1. Rb2MoH4Br2 in I4/mmm: r2SCAN lowest Γ-point phonon frequency excluding acoustic modes (imaginary reported as negative) -1091 1/cm
2. Hf2V3Cu in R-3m, lattice parameters set to Hf2V3Pt values: HSE06 mean density of states in a window of roughly ±0.2 eV centred on E_F 0.845 states/eV per atom
3. RbRhS2 in R-3m: BLYP conduction-band effective mass 0.38 mₑ
4. SrPdO3 in P63mc: PBEsol theoretical min. direct gap 1.687 eV
5. Mn3Pt2 in P4/mmm: AM05 (remark: not the ground state; doubtful) magnetic moment 1.78 μB per atom
6. ZnHgSe2 in P3m1: SOGGA11 elastic constant C13 23.70 GPa, elastic constant C33 65.85 GPa, elastic constant C44 17.24 GPa, ν_H 0.307, longitudinal wave velocity of the polycrystalline aggregate 3.166 km s⁻¹, v_t (polycrystal) 1.670 km s⁻¹
7. AlSc2In in Cmcm: PET-OMAD-S (machine-learned potential) (remark: doubtful: it relaxed to a cell whose proportions differ from the given one's by over 8%) G_VRH 28.91 GPa, Young's modulus (Voigt–Reuss–Hill average) 76.58 GPa, ν_H 0.325, longitudinal wave velocity of the polycrystalline aggregate 4.838 km s⁻¹, v_t (polycrystal) 2.466 km s⁻¹, θ_D from the mean sound velocity 301.9 K
8. CaGaAlSe2S2 in P21: PBEsol conduction-band effective mass 0.49 mₑ
9. NaRuF6 in R-3: r2SCAN lowest Γ-point phonon frequency excluding acoustic modes (imaginary reported as negative) 82.32 1/cm
10. Ba2SeS2 in Cmc21: r²SCAN+D4 maximum zone-centre vibrational frequency of the computational cell 314.9 1/cm
11. rock-salt CaO in Fm-3m, +0.8% uniaxial strain along [110]: PBEsol (remark: without LO-TO splitting) highest-frequency Γ mode without LO–TO splitting 281 1/cm [measured: unstrained CaO (Fm-3m): highest zone-centre phonon 311 cm⁻¹]
12. Sc6TaSbO2 in Fm-3m: SevenNet-0 (machine-learned potential) cell volume per atom 18.0 Å3/atom
13. CaTaN2 in R-3m: HSE06 θ_D from the mean sound velocity 623.5 K
14. Ti2CuAg3 in P-6m2: optB88-vdW formation energy per atom 0.05 eV/atom
15. TiNbB4 in Pmma, 2 + 2 superlattice: rVV10 mean density of states in a window of roughly ±0.4 eV centred on E_F 0.279 states/eV per atom
16. Cs5CuSb2 in R-3m: r2SCAN formation energy per atom -0.49 eV/atom